First-principles data

[WC] BiAs [P63mc]: theoretical band gap = 0.00 eV
[r²SCANh] ordered Ge0.9Si0.1 [I-4m2] (remark: doubtful: the step to a band edge, which was taken from another method's bands, may not hold here): theoretical band gap = 0.94 eV
[PBE0] AlSc2N3 [P-3m1], ordered, space group P3m1, 17% unlike pairs: theoretical band gap = 1.86 eV
[DFT-PBEsol] ZrHfCN [R3m], -2.25% (0001) biaxial strain, out-of-plane dimension fixed: theoretical band gap = 0.00 eV
[DFT-HSE06] AlInPSb [Pmm2], +3% [010]/[100] shear strain: theoretical band gap = 0.73 eV
[PBE0] Hf3GeO8 [P-43m]: theoretical band gap = 6.75 eV
[DFT-r2SCAN] NbGaGe2 [P63mc]: theoretical band gap = 0.00 eV
[HSEsol] Cd5ZnTe6 [P31m], -2% equibiaxial strain in (0001): theoretical band gap = 1.41 eV
[DFT-PBEsol] Ge2Sb2Te5 [P1], ordered, space group P1, 44% unlike pairs: theoretical band gap = 0.29 eV [expt.: Ge2Sb2Te5 (phase not stated): optical gap 0.5 eV (polycrystal, optical absorption)]
[PBEsol0] GeSi3 [P3m1], +2% biaxial strain in the (10-10) plane, other dimensions held: theoretical band gap = 1.51 eV
[HSE06@PBE] SnHfO4 [P2/c]: theoretical band gap = 4.89 eV
[TPSS] Pd3In2Bi2 [C2/m], on the lattice of Ni3In2Bi2: theoretical band gap = 0.00 eV
[PBE+D3(BJ)] InS [P-6m2], keeping the InSe lattice: theoretical band gap = 0.38 eV [expt.: unstrained InS (orthorhombic, Pnnm): band gap 2.11 eV (single crystal, 10 K, optical absorption)]
[B3LYP] HgGeNAs [P3m1], on the lattice of HgSiNAs: theoretical band gap = 0.00 eV
[DFT-PBEsol] Al9CuAgIr [P4mm]: theoretical band gap = 0.00 eV
[DFT-PBE] HfZrSr2O6 [P4/mmm]: theoretical band gap = 3.45 eV
[DFT-PBE] Pt3RuZr4Si4 [Pm], uniaxial strain ∥ [010]: +1%: theoretical band gap = 0.00 eV
[PBE+D3(BJ)] ordered HfS1.5Se0.5 [P3m1]: theoretical band gap = 0.48 eV
[DFT (LDA)] WNbS3Se [P3m1]: theoretical band gap = 0.00 eV
[WC] Sn2PbBaO6 [P4/mmm], +1% [001] uniaxial strain, lateral dimensions fixed: theoretical band gap = 0.62 eV
[DFT-PBEsol] ZrHfPbBaO6 [Pmmm], uniaxial strain ∥ [010]: +1%: theoretical band gap = 3.41 eV
[DFT-r2SCAN] rock-salt AgCl [Fm-3m], +1.5% uniaxial strain along [001]: theoretical band gap = 1.41 eV [expt.: unstrained AgCl (face-centred cubic, Fm-3m): band gap 3.3 eV]
[DFT-PBEsol] MnFe2 [I4/mmm], uniaxial strain ∥ [110]: -3% (remark: doubtful): theoretical band gap = 0.00 eV
[HSE06@PBE] AlGa2BP4 [Pm], -3% equibiaxial strain in (001): theoretical band gap = 0.93 eV
[HSE06@PBE] matlockite-type SrFBr [P4/nmm], +3.6% shear strain between [001] and [110]: theoretical band gap = 6.37 eV
[DFT (LDA)] NiCo3Si8 [R-3m], +1% [11-20] uniaxial strain, lateral dimensions fixed: theoretical band gap = 0.00 eV
[HSE06@PBE] AlBN2 [P3m1], at a pressure of 4 GPa: theoretical band gap = 5.54 eV
[DFT (LDA)] Al2Ga3InSb6 [P3m1]: theoretical band gap = 0.00 eV
[DFT-r2SCAN] WTeO6 [P4/mmm], at a pressure of 10 GPa (remark: doubtful): theoretical band gap = 0.82 eV
[DFT-PBE] CuNa3Cl4 [P-43m], keeping the Na3CuBr4 lattice: theoretical band gap = 1.43 eV
[WC] MoNi [P4/mmm], +1.6% biaxial strain in the (001) plane, other dimensions held: theoretical band gap = 0.00 eV
[DFT-HSE06] TiSiC2 [P3m1], +0.8% equibiaxial strain in (11-20): theoretical band gap = 1.69 eV